Computed values

Compound; Space group; Case; observed; Theory; Remark; Result
Au3In; Pmmn; Cd substituting for In, 12.5% Cd; -; r2SCAN meta-GGA; -; density of states within about 0.4 eV of the Fermi energy 0.284 states/eV per atom
In3P2As; P3m1, no. 156; Ru_In (next to 1 As and 3 P), 1 out of 12; -; DFT (PBE); -; substitutional energy 1.50 eV
ordered W0.5Mo0.5O3; Pm, no. 6; nanosheet, 2L; -; PBE0@PBE; doubtful; ionisation energy 9.16 eV
CoNi2Cu3; P3m1, no. 156; -; -; DFT-LDA; doubtful: it includes the strain energy of another functional's geometry; formation enthalpy 0.04 eV/atom
ordered Cd0.75Zn0.25Te0.5S0.5; Cmm2, no. 35; -; -; Stillinger-Weber (force field); -; cell volume per atom 27.7 A^3/atom
CdGeAs2; Amm2, no. 38; In_Ge (site 2 of 2), 1 out of 8; -; DFT (PBE); -; density of states within about 0.4 eV of the Fermi energy 0.294 states/eV per atom
TiSi; Cmmm, no. 65; (0 1 0) slab, film 4.1 angstroms in thickness; -; WC; -; work function φ 3.42 eV
ordered Hf0.25Zr0.5Ti0.25O2; I-4, no. 82; Sb_Ti, 1 out of 4; -; DFT (PBEsol); -; "cell parameter a 5.033 Å; unit-cell edge length c 10.38 Å; average distance from the impurity site to the 4 nearest atoms 2.026 Å; relative change in mean atomic volume 1.072 %"
CdPSe3; R-3, no. 148; nanosheet, 1 layer thick; bulk CdPSe3 (R-3): band gap 2.29 eV; r2SCAN+D3(BJ); doubtful; calculated energy gap 1.87 eV
LuSH; P4/nmm, no. 129; neutral V_H, simulation box of 24 atoms; -; r2SCAN meta-GGA; doubtful: the moment doesn't fit the electron count, so bands are partly filled on this k-mesh; "calculated largest gap near EF 0.642 eV; calculated energy separation between the highest filled and lowest empty states 0.000 eV"
Au2AgSn; Cmcm, no. 63; -; -; DFT (PBEsol); -; "cell parameter a 5.895 Å; lattice parameter b 10.25 Å; unit-cell edge length c 4.928 Å; mass density 13.84 g cm⁻³; avg. NN distance rNN 2.865 Å; shortest interatomic distance d_min 2.856 Å"
ordered Ge1.5Si1.5N4; C2, no. 5; neutral V_Ge (site 2 of 2), simulation box of 28 atoms; -; DFT (PBEsol); -; "net magnetic moment of the simulation cell (spin only) 4 Bohr magnetons; highest spin moment of any atom 0.249 Bohr magnetons"
GeSiCSn; P3m1, no. 156; Bi_Sn, 1 out of 9; -; DFT (PBEsol); -; substitutional energy 1.36 eV
Ga2AlN3; P3m1, no. 156; neutral V_Ga (site 1 of 4), simulation box of 48 atoms; -; PBEsol+D3(BJ); doubtful; net magnetic moment of the simulation cell (spin only) 2.993 Bohr magnetons
Sc6YGa3N10; Amm2, no. 38; -; -; DFT (PBEsol); -; mean bond length at the Y site for 6-fold coordination 2.259 Å
In3NAs2; P3m1, no. 156; O_N, 1 out of 4; -; DFT (PBEsol); -; substitutional energy -2.98 eV